Q: What does r²SCAN-L give for Sr2Au3Ge (space group R-3m, #166) ((0001) in-plane biaxial strain of +0.75%)?
A: The theoretical band gap is 0.00 eV.

Task: estimate the HSE06 result for Mg5ZnTe6 (space group P-31m, #162).
Answer: theoretical band gap 0.52 eV

Q: What does PBEsol+D3 give for cubic BAs (space group F-43m) (-1.5% uniaxial strain along [001])?
A: The theoretical band gap is 1.00 eV.
As measured, unstrained BAs (cubic (zinc blende), F-43m) has a band gap of 1.82 eV (single crystal, 300 K, UV-visible absorption).

Q: What does AK13 give for wurtzite AlSb (+1.5% equibiaxial strain in (0001), other strain components zero)?
A: The theoretical band gap is 1.73 eV.
As measured, unstrained AlSb (sphalerite, F-43m) has a band gap of 1.6 eV (298 K).

Q: What does PBEsol give for Ge2ZrTiO8 (space group Cmm2)?
A: The theoretical band gap is 1.78 eV.

Q: What does PBEsol give for CsCuC2 (space group P4/mmm)?
A: The theoretical band gap is 1.58 eV.

Q: What does rev-vdW-DF2 give for VRuCoSi3 (space group R3m, #160) (pressurized to 12 GPa)?
A: The theoretical band gap is 0.00 eV.

Q: What does LDA give for SnGe (space group P-6m2) (+0.75% uniaxial strain along [0001])?
A: The theoretical band gap is 0.00 eV.

Task: estimate the PBEsol result for SrLi2SiTe4 (space group I-42m).
Answer: theoretical band gap 0.45 eV

Task: estimate the HSE06 result for Na3H2F (space group P-3m1, #164).
Answer: theoretical band gap 4.79 eV

Q: What does HSE06+D3(BJ) give for CaSb2S4 (space group R-3m, #166)?
A: The theoretical band gap is 1.33 eV.

Q: What does DSH give for BaZn2O3 (space group Immm, #71) (in the unit cell of SrZn2O3)?
A: The theoretical band gap is 4.37 eV.

Q: What does HSE06 give for Mg4LaY (space group F-43m, #216) ((110) in-plane biaxial strain of -3%)?
A: The theoretical band gap is 0.00 eV.

Q: What does LAK give for GaAl5N4P2 (space group P3m1, #156) (pressurized to 3 GPa)?
A: The theoretical band gap is 0.00 eV.

Q: What does GW (G₀W₀@HSE06) give for Mg3ZnO4 (space group Cmmm) (+1% biaxial strain in the (001) plane)?
A: The theoretical band gap is 6.30 eV.

Task: estimate the HSEsol result for Ge3Se (space group Cmcm).
Answer: theoretical band gap 0.00 eV

Q: What does Hartree-Fock give for Zn3V2O8 (space group P-1, #2) (pressurized to 10 GPa)?
A: The theoretical band gap is 13.81 eV.
As measured, Zn3V2O8 (Cmce) at ambient pressure has a band gap of 2.96 eV (powder, UV-vis absorption edge with integrating sphere).

Q: What does TASK give for Mg2CdZnSe4 (space group I-42m, #121)?
A: The theoretical band gap is 3.34 eV.

Q: What does r2SCAN give for B2SiGe3P2 (space group C2)?
A: The theoretical band gap is 0.63 eV.

Task: estimate the HSE06 result for MgPbSn4Se6 (space group P2/m, #10) (sheared by +3.6% between the [001] and [010] axes).
Answer: theoretical band gap 0.00 eV

Task: estimate the PBEsol result for RuAsSe (space group P21/c, #14).
Answer: theoretical band gap 0.70 eV

Task: estimate the DD-r²SCANH result for Bi2Sb2SSeTe4 (space group Cm, #8) (+2% [001] uniaxial strain).
Answer: theoretical band gap 0.62 eV

Task: estimate the HISS result for ZrMo4VN6 (space group R3, #146) (in the unit cell of ZrNb4VN6).
Answer: theoretical band gap 0.00 eV

Task: estimate the r²SCAN+rVV10 result for TiMo2S4Se2 (space group P-3m1, #164).
Answer: theoretical band gap 0.00 eV

Q: What does DD-RSH-CAM give for NaO2Cl (space group C2/c, #15) (+1% [001] uniaxial strain)?
A: The theoretical band gap is 7.30 eV.

Q: What does PBE0 give for MgCN2 (space group R-3m)?
A: The theoretical band gap is 5.79 eV.

Task: estimate the PBEsol result for Na2Pd3O4 (space group Immm, #71) (-2% [001] uniaxial strain).
Answer: theoretical band gap 0.38 eV

Task: estimate the HSE06 result for In3AlP4 (space group R3m, #160) (sheared by +0.75% between the [11-20] and [0001] axes).
Answer: theoretical band gap 1.91 eV
Measurements on In3AlP4 (alloy, P63mc) find a band gap of 2.05 eV (nanostructure, 300 K, cathodoluminescence).

Task: estimate the sX-LDA result for GaAlPN (space group Pmm2, #25).
Answer: theoretical band gap 0.00 eV

Q: What does HSE06 give for HfTaNbC3 (space group Imm2, #44)?
A: The theoretical band gap is 0.00 eV.

Q: What does PBE0 give for InGaTe3 (space group Cmc21, #36)?
A: The theoretical band gap is 1.67 eV.

Task: estimate the CAM-B3LYP result for PbRuTeO6 (space group P312, #149) (pressurized to 2.5 GPa).
Answer: theoretical band gap 5.12 eV